DFT results

Crystal	Space group	System	experiment	Method	V/N [Å3/atom]
orthorhombic CuGe2	Fmmm, no. 69	-	-	DFT-PBEsol	15.7
tetragonal RuCoAl2	P4/mmm, no. 123	-	-	PET-OMat-S (machine-learned potential)	12.7
trigonal NbCrC	P3m1, no. 156	-	-	DFT-PBEsol	11.7
ScAlB2N4	P3m1	-	-	DFT-r2SCAN	9.1
Ga4Se3S	P3m1	+1% biaxial strain in the (0001) plane	-	SevenNet-0+D3(BJ) (machine-learned potential)	24.2
rutile SnO2	P42/mnm, no. 136	biaxial ε_∥ = +1.2%, (110) plane	unstrained SnO2 (P42/mnm): volume 11.97 Å³/atom (diffraction)	SevenNet-l3i5 (machine-learned potential)	12.9
La-123 (Ba2LaCu3O7)	-	-	-	PET-OMat-S (machine-learned potential)	14.2
Mn3PtO	P-4m2	-0.8% uniaxial strain along [110]	-	DFT-r2SCAN	13.4
cubic NaNdZr2O6	Fm-3m, no. 225	under 20 GPa	-	PET-OMat-S (machine-learned potential)	12.8
rock salt InN	Fm-3m, no. 225	-	InN (P63mc): volume 15.39 Å³/atom (diffraction)	DFT-PBE	13.0
Mn2AlB2 MAB phase	Cmmm	-0.8% uniaxial strain along [100]	unstrained Mn2AlB2 (Cmmm): volume 9.35 Å³/atom (diffraction)	PET-OMat-S (machine-learned potential)	9.0
rhombohedral Y2FeAl3	R-3m, no. 166	-	-	DFT-PBE	19.3